{"compound": "BiTeF", "space_group": "#186", "method": "LDA", "calculated E_g [eV]": 0.96}
{"compound": "Li2GeMoO6", "space_group": "#148", "system": "under 2 GPa", "method": "HSE06@PBE", "calculated E_g [eV]": 4.06}
{"compound": "SiS2", "space_group": "#152", "method": "PBEsol", "calculated E_g [eV]": 2.25}
{"compound": "Sc2Sb2Se3Te3", "space_group": "#8", "method": "PBE+D3(BJ)", "calculated E_g [eV]": 0.21}
{"compound": "NaNbO3", "space_group": "#160", "system": "(0001) in-plane biaxial strain of +1.5%, no out-of-plane cell relaxation", "observed": "unstrained NaNbO3 (Pbcm): band gap = 3.4 eV (approximate typical value)", "method": "PBE+D3(BJ)-ATM+SOC", "calculated E_g [eV]": 2.48}
{"compound": "TiNbRuAl", "space_group": "F-43m", "system": "at 10 GPa", "method": "PBE", "calculated E_g [eV]": 0.00}
{"compound": "AuSbO2", "space_group": "P3m1", "method": "PBE0", "calculated E_g [eV]": 2.99}
{"compound": "ScBiO2Te", "space_group": "#107", "system": "-2% isotropic strain within the (110) plane", "method": "GW (G0W0@PBE)", "calculated E_g [eV]": 1.56}
{"compound": "zinc-blende SiSn", "method": "PBEsol", "calculated E_g [eV]": 0.46}
{"compound": "ScC2", "space_group": "P6/mmm", "system": "on the lattice of ScB2", "method": "PBEsol", "calculated E_g [eV]": 0.00}
{"compound": "Mg2Hg2Se3Te", "space_group": "Cm", "method": "HSE06@PBE", "calculated E_g [eV]": 0.99}
{"compound": "In4Al2P5Sb", "space_group": "Pm", "system": "-3% uniaxial strain along [001]", "method": "PBE+D3(BJ)", "calculated E_g [eV]": 0.36}
{"compound": "ilmenite CdTiO3", "space_group": "R-3", "observed": "CdTiO3 (R-3): band gap = 4.03 eV (film, 174.85 nm, UV-Vis transmission)", "method": "PBE0", "calculated E_g [eV]": 5.39}
{"compound": "In2PAs", "space_group": "#216", "system": "-2.4% isotropic strain within the (001) plane", "method": "HSE06@PBE", "calculated E_g [eV]": 0.83}
{"compound": "Ge3Si3N8", "space_group": "#174", "method": "HSE06@PBE", "calculated E_g [eV]": 4.75}
{"compound": "Ba2Zr2Se3Te3", "space_group": "P-6m2", "method": "BLYP", "calculated E_g [eV]": 0.00}
{"compound": "MgZnO2", "space_group": "#160", "system": "-2% isotropic strain within the (10-10) plane", "observed": "MgZnO2 (alloy, P63mc): band gap = 4.5 eV (film)", "method": "PBE+D3", "calculated E_g [eV]": 1.69}
{"compound": "VWO4", "space_group": "#7", "method": "PBE", "calculated E_g [eV]": 0.00}
{"compound": "Y2NF2Br", "space_group": "#187", "system": "under 4.5 GPa", "method": "HSE06@PBE", "calculated E_g [eV]": 4.03}
{"compound": "Cu2CdTiS4", "space_group": "#121", "method": "LDA", "calculated E_g [eV]": 0.64}
{"compound": "NaK3H4", "space_group": "#47", "method": "LDA", "calculated E_g [eV]": 2.47}
{"compound": "moissanite-6H (SiC)", "observed": "band gap = 3.03 eV (6H, 0 K, indirect)", "method": "HSE06@PBE", "calculated E_g [eV]": 2.97}
{"compound": "PbCdTe2", "space_group": "#166", "method": "PBE", "calculated E_g [eV]": 0.00}
{"compound": "B2Nb2SO7", "space_group": "#8", "system": "-3% isotropic strain within the (010) plane", "method": "PBE0@PBE", "calculated E_g [eV]": 3.19}
{"compound": "LaNi2P2", "space_group": "#139", "observed": "band gap = 0 eV (metallic, no gap)", "method": "PBE", "calculated E_g [eV]": 0.00}
{"compound": "PF5", "space_group": "#194", "system": "applied [1-100]–[0001] shear of +6.75%", "method": "rev-vdW-DF2", "calculated E_g [eV]": 7.01}
{"compound": "Ga4TeSe3", "space_group": "P3m1", "method": "GW (G0W0@PBE)", "calculated E_g [eV]": 1.20}
{"compound": "Sr3CdFe2O6", "space_group": "#12", "method": "SCAN", "calculated E_g [eV]": 0.00}
{"compound": "Cd6As3P", "space_group": "#166", "method": "revTPSS", "calculated E_g [eV]": 0.00}
{"compound": "GeSb2Te4", "space_group": "I-4m2", "method": "AM05", "calculated E_g [eV]": 0.00}
{"compound": "CsRb3Au4", "space_group": "#123", "system": "P4/mmm configuration, 33% heteroatomic pairs", "method": "LDA", "calculated E_g [eV]": 0.00}
{"compound": "ScB5N6", "space_group": "#187", "method": "PBE+D3(BJ)", "calculated E_g [eV]": 0.00}